Formula	Space group	observed	Method	Result
scrutinyite (lead(IV) oxide)	-	volume 13.49 Å³/atom (diffraction)	PET-OMAD-S+D3(BJ) (machine-learned potential)	cell volume per atom 13.5 Å³/atom
MgZnCuInS4	I-4	-	HSE06	calculated band gap 2.25 eV